Relaxed structures from a DFT study of vanadium (V, which isn't a vacancy) on In's site in InN (P63mc)

They can include metastable forms and reference structures, such as a clean host or a free molecule. Learned potentials proposed many of the starting structures, and made any amorphous part.

A periodic cell (In35N36V, charge +1, net moment 1 μB), relaxed in DD-RSH-CAM:
72
Lattice="10.6423 0 0 5.3212 9.2165 0 0 0 11.4437" pbc="T T T"
V 10.641 2.047 0.001
N 10.633 2.041 1.91
N 8.87 5.117 2.146
N 7.096 8.191 2.145
N 3.543 2.048 2.154
N 7.094 2.05 2.152
N 5.324 5.118 2.16
N 12.417 5.111 2.154
N 10.647 8.191 2.163
N 14.195 8.187 2.153
In 1.766 1.023 2.803
In 8.862 1.018 2.81
In 10.639 4.086 2.805
In 8.873 7.168 2.846
In 5.319 1.023 2.851
In 3.552 4.096 2.859
In 7.095 4.097 2.858
In 5.325 7.163 2.856
In 12.416 7.163 2.851
N 1.766 1.034 4.977
N 5.33 1.033 5.025
N 8.888 1.033 4.98
N 3.553 4.098 5.029
N 7.11 4.097 5.029
N 10.649 4.083 4.979
N 5.331 7.178 5.026
N 8.873 7.17 5.021
N 12.431 7.17 5.025
In 3.544 2.047 5.705
In 7.113 2.046 5.713
In 10.648 2.05 5.702
In 5.33 5.125 5.704
In 8.887 5.119 5.71
In 12.415 5.117 5.706
In 7.103 8.208 5.708
In 10.652 8.197 5.704
In 14.199 8.207 5.712
N 3.532 2.035 7.893
N 7.114 2.034 7.904
N 10.639 2.041 7.864
N 5.323 5.116 7.873
N 8.889 5.109 7.899
N 12.401 5.107 7.894
N 7.098 8.21 7.897
N 10.646 8.19 7.877
N 14.191 8.209 7.902
In 1.751 1.038 8.593
In 5.32 1.018 8.563
In 8.893 1.034 8.604
In 3.551 4.094 8.558
In 7.095 4.096 8.558
In 10.646 4.062 8.593
In 5.325 7.163 8.558
In 8.875 7.169 8.561
In 12.414 7.165 8.563
N 5.327 1.034 10.743
N 3.566 4.105 10.729
N 7.11 4.103 10.729
N 5.336 7.175 10.729
N 8.88 7.173 10.739
N 12.429 7.165 10.743
N 1.596 1.168 10.821
N 10.679 3.869 10.819
N 9.052 1.129 10.86
In 3.54 2.076 11.436
In 7.114 2.072 11.436
In 5.338 5.128 11.433
In 8.876 5.104 11.431
In 12.438 5.098 11.437
In 7.085 8.205 11.43
In 10.655 8.2 11.44
In 14.22 8.193 11.437
